Zn5Y [P6/mmm] by PBEsol => average volume per atom 16.2 A^3/atom [experiment: volume 17.00 Å³/atom (diffraction)]
2H-SiC by optB88-vdW => average volume per atom 10.5 A^3/atom [experiment: volume 10.34 Å³/atom (diffraction)]
ZnTe [F-43m], +2% uniaxial strain along [111] by PBEsol => average volume per atom 28.2 A^3/atom [experiment: unstrained ZnTe (F-43m): volume 28.08 Å³/atom (diffraction)]
Al5TaTi2 [P4/mmm] by PBEsol => average volume per atom 15.8 A^3/atom